Simulation summary

formula & space group & theory & atomic volume [A^3/atom] & experimental value \\
\hline
layered perovskite Nd$_{2}$O$_{7}$Ti$_{2}$ & - & r²SCAN0 & 12 & volume 12.26 Å³/atom (293 K, diffraction) \\
rock-salt BaS & Fm-3m & rVV10 & 33 & volume 32.58 Å³/atom (diffraction) \\